crystal; space group; system; method; remark; result; expt.
W4Nb; I4/mmm; -; PET-OMat-S (machine-learned potential); -; "C44 100.8 GPa; ν (Hill average) 0.315; longitudinal wave velocity of the polycrystalline aggregate 5.010 km s⁻¹; vt (polycrystal) 2.603 km s⁻¹; Debye characteristic temperature from elastic data 340.4 K"; -
trigonal Ga3Al3P5As; P3m1; +1% biaxial strain in the (0001) plane, other dimensions held; rSCAN; -; hole conductivity effective mass (directional harmonic mean) 0.357 m_0; -
rhombohedral Al2PAs; R3m; +1.5% uniaxial strain along [0001]; GGA-PBEsol; without LO-TO splitting; highest optical phonon frequency at Γ 409 cm^-1; -
monoclinic Ge3Si3N8; C2; -; PET-OMat-S (machine-learned potential); -; bulk modulus K 216 GPa; -
orthorhombic ZrWS2; Pmm2; -; RPBE; -; "density of electronic states g(E) within roughly 0.2 eV on either side of the Fermi level 0.547 states/eV per atom; average Fermi velocity 4.600 10⁵ m/s"; -
trigonal PtSnS2Se2; P3m1; -; MACE-MPA-0+D3(BJ) (machine-learned potential); -; volume per atom 22 Å³ per atom; -
orthorhombic WMoO6; Pmm2; +1.2% biaxial strain in the (001) plane; HSE06@PBE; -; calculated direct band gap 2.228 eV; -
monoclinic TaVO5; P2/m; at 2.5 GPa; vdW-DF-cx; -; volume per atom 12 Å³ per atom; TaVO5 (Pnma) at ambient pressure: volume = 16.19 Å³/atom (diffraction)